With PBEsol, we obtain for rhombohedral AlHgN₃O₆ (space group R3) a harmonic mean of the directional hole effective masses of 4.153 m₀.
Calculations on orthorhombic HfSrBaS₄ (space group Cmmm) (+1% equibiaxial strain in (001), other strain components zero) with PBEsol (remark: doubtful) yield a harmonic mean of the directional hole effective masses of 0.838 m₀.
With LDA, we obtain for hexagonal WSe₂ (space group P6̄m2) (at 8 GPa) a harmonic mean of the directional hole effective masses of 1.136 m₀. Experimentally, WSe2 (1H monolayer, P63/mmc) has a hole mass of 0.42 m_e (monolayer, doped, scanning SET compressibility).
With optB88-vdW, we obtain for orthorhombic ordered In₀.₄Al₀.₆P₀.₈Sb₀.₂ (space group Imm2) a harmonic mean of the directional hole effective masses of 0.254 m₀.
With EV93, we obtain for BaCaAl4Se4Te4 (space group C222) (+1.5% uniaxial strain along [010], other dimensions held) a harmonic mean of the directional hole effective masses of 0.691 m₀.
Calculations on rhombohedral Be₂Pb₃S₅ (space group R3m) with r2SCAN+rVV10 yield a harmonic mean of the directional hole effective masses of 0.409 m₀.
With LDA, we obtain for orthorhombic CH₄N₂Se (space group P2₁2₁2) (at 1 GPa) (remark: doubtful) a harmonic mean of the directional hole effective masses of 1.092 m₀.
Calculations on Cd5Be3S7Te (space group Cm) with PBEsol yield a harmonic mean of the directional hole effective masses of 0.509 m₀.
Calculations on ZrTiO4 (space group Pmmm) with LDA yield a harmonic mean of the directional hole effective masses of 2.200 m₀.
With LAK, we obtain for monoclinic ordered In₀.₇₅Ga₀.₂₅P₀.₇₅Sb₀.₂₅ (space group Cm) (remark: doubtful: the gap is so narrow that the bands may be inverted) a harmonic mean of the directional hole effective masses of 0.153 m₀.
Calculations on monoclinic ordered Cd₀.₈Hg₀.₂S₀.₈Te₀.₂ (space group Cm) with r²SCAN (remark: doubtful) yield a harmonic mean of the directional hole effective masses of 0.510 m₀.
With r²SCAN, we obtain for tetragonal Sn₂PbSrO₆ (space group I4̄2m) (under biaxial strain of +3% in the (100) plane) a harmonic mean of the directional hole effective masses of 1.230 m₀, an optical transition energy (median) of 7.259 eV and a direction-averaged in-plane stress σip (positive for tension) of 8.021 GPa.
With PBEsol, we obtain for Cs2SnPbSe6 (space group P1) (+2% biaxial strain in the (001) plane, other dimensions held) a harmonic mean of the directional hole effective masses of 1.690 m₀, a strain energy of 2.966 meV atom⁻¹ and a direction-averaged in-plane stress σip (positive for tension) of 0.679 GPa.
With r²SCAN, we obtain for tetragonal ordered In₀.₈Al₀.₂P₀.₆As₀.₄ (space group I4̄m2) a harmonic mean of the directional hole effective masses of 0.173 m₀, a shear modulus (VRH average) of 35.32 GPa, a Young's modulus (Voigt–Reuss–Hill average) of 90.24 GPa, a stiffness matrix element C11 of 122.8 GPa and a stiffness matrix element C12 of 28.46 GPa.
With LAK, we obtain for 2H-CuYO₂ (under biaxial strain of +2.4% in the (101̄0) plane) (remark: doubtful) a harmonic mean of the directional hole effective masses of 2.389 m₀.
With r²SCAN, we obtain for rhombohedral YCaPTe (space group R3m) a harmonic mean of the directional hole effective masses of 0.283 m₀, a shear modulus (VRH average) of 40.80 GPa, a Young's modulus (Voigt–Reuss–Hill average) of 99.49 GPa, a stiffness matrix element C11 of 114.6 GPa and a stiffness matrix element C12 of 29.72 GPa.